Ge₂Sn₂Sr, thin film exposing the (112̄0) face, thickness: approx. 10 Å, indexing: ordered cell, substitution: In for outermost Sn by DFT (PBEsol) => work function φ 3.64 eV
hexagonal Co₂RuSc₃Sn₃ (space group P6̄2m) by DFT (PBEsol) => lowest ω_opt(Γ) (< 0 if imaginary) 78.92 cm^-1
(001)-oriented monoclinic I₃RbZn surface (space group C2/m), 17.5 Å slab by hybrid DFT (HSE06) => surface formation energy 0.03 J/m^2
hexagonal ZrO (space group P-62m), P substituting for O, 1 in 18 by DFT (r2SCAN) => substitution energy E_sub 5.42 eV
trigonal ordered Hf₀.₆Zr₀.₄S₀.₂Se₁.₈ (space group P3m1), neutral selenium vacancy defect (site 8 of 9), 45-site supercell, all Δμ = 0 relative to the elemental phases by r²SCAN+D3(BJ) => E_f 3.83 eV
(110)-oriented tetragonal Ca₂LaNi surface (space group P4mm), 5.0 Å slab by hybrid DFT (HSE06) => theoretical band gap 0.00 eV
orthorhombic ordered In₀.₅Al₀.₅S (space group Ima2), tin-for-aluminum substitution, 1/8 substitution by PET-OMat-S (machine-learned potential) => substitution energy E_sub 2.54 eV
SiO2 (space group I-42d), Cd substituting for Si, 1 in 16 by DFT (r2SCAN) => cell length a 5.006 angstrom, length of lattice vector c 7.338 angstrom, mean dopant–neighbour distance over the 4 closest atoms 2.074 angstrom, relative change in volume per atom 2.686 %
Mg2HfSnO6 (space group R3), Zr substituting for Hf, 1 in 4 by hybrid DFT (HSE06) => substitution energy E_sub 0.19 eV
monoclinic La₆NO₅ (space group C2/m) by DFT (PBEsol) => elastic-constant Debye temperature TD 387.6 K
K2YBiS4 (space group P2/m), Pb substituting for Bi, 1 in 4 by hybrid DFT (HSE06) => theoretical largest gap near EF 2.399 eV, theoretical energy gap between occupied and unoccupied states 0.000 eV
L12 Fe₃Ge, beryllium-for-iron substitution, 1/24 substitution by DFT (PBEsol) (remark: doubtful) => net spin magnetisation per cell 46.03 μB
In3GaP2As2 (space group Fmm2), neutral Ga interstitial, 32-atom cell, from the pure elements by hybrid DFT (HSE06) (remark: doubtful: it includes the strain energy of another functional's geometry) => E_f 3.10 eV
ScTaS4 (space group P2/m), sheet, 3 layers by r²SCAN+D3(BJ) => IP 6.37 eV
(110)-oriented orthorhombic CGeSi₂ surface (space group Fmm2), 6.5 Å slab by hybrid DFT (HSE06) => theoretical minimum direct band gap 0.684 eV
chalcopyrite AgInTe₂, rhenium-for-silver substitution, 1/10 substitution by DFT (r2SCAN) => cell length a 6.499 angstrom, length of lattice vector c 12.90 angstrom, mean dopant–neighbour distance over the 4 closest atoms 2.585 angstrom, relative change in volume per atom -0.110 %
TaCo4Ga3 (space group I4/mmm) by r²SCAN+rVV10 => ΔHf -0.30 eV atom⁻¹
orthorhombic Al₄Co₂PtRu (space group Cmmm), neutral antisite aluminum on the ruthenium sublattice, supercell of 32 atoms by DFT (r2SCAN) => near-Fermi-level density of states (DOS, window half-width ≈ 0.4 eV) 0.262 states/eV per atom, spin polarization near the Fermi level 29.25 %, net spin magnetisation per cell 4.242 μB, maximum atom-resolved spin moment 0.772 μB
tetragonal ordered Zr₀.₇₅Ti₀.₂₅V₂N (space group I4mm) by PET-OMat-S (machine-learned potential) => ΔHf -0.88 eV atom⁻¹
FrCuO2 (space group Cmcm) by r²SCAN+D4 => mean atomic volume 22.6 A^3/atom
Na3LuCl6 (space group R-3) by DFT (PBEsol) => elastic-constant Debye temperature TD 206.9 K
InTe-I by HISS => theoretical band gap 0.45 eV [experiment: band gap = 0.4 eV (tetragonal TlSe-type, 77 K, scanning tunnelling spectroscopy)]
BaCdAsF (space group P4/nmm), (100) surface, 6.6 Å film by DFT (PBEsol) => surface formation energy 0.70 J/m^2
(112̄0)-oriented rhombohedral H₆NiSr surface (space group R3̄m), 4.7 Å slab by DFT (r2SCAN) => theoretical band gap 3.19 eV
Ti2WRu (space group P4/mmm), Pd substituting for Ru, 10% Pd by LDA+SOC => near-Fermi-level density of states (DOS, window half-width ≈ 0.4 eV) 0.735 states/eV per atom
LaRu2Sb2 (space group I4/mmm), (101) surface, 4.1 Å film by DFT (r2SCAN) => surface formation energy 1.13 J/m^2
Mg2FeCo3 (space group R-3m), neutral Fe vacancy, 24-atom cell by DFT (r2SCAN) => near-Fermi-level density of states (DOS, window half-width ≈ 0.4 eV) 0.662 states/eV per atom, spin polarization near the Fermi level -50.04 %, net spin magnetisation per cell 26.6 μB, maximum atom-resolved spin moment 2.886 μB
AgAu3Sn4Sb4 (space group P-43m) by hybrid DFT (HSE06) => theoretical band gap 0.00 eV
cubic AgPtScZn (space group F4̄3m) by DFT (PBEsol) => C44 56.66 GPa, VRH Poisson's ratio 0.399
In3Al2P5 (space group I-4m2) by SevenNet-0 (machine-learned potential) => mean atomic volume 23.9 A^3/atom
monoclinic Fe₅Pd₇ (space group C2/m) by DFT (r2SCAN) => cell length a 13.54 angstrom, lattice parameter b 2.776 angstrom, length of lattice vector c 9.218 angstrom, calculated density 10.14 g cm⁻³, mean nearest-neighbour (NN) spacing 2.588 angstrom, lattice parameter β (conventional cell) 104.5 °
orthorhombic CaSe₄Y₂ (space group Imma) by DFT (r2SCAN) => mean atomic volume 28.3 A^3/atom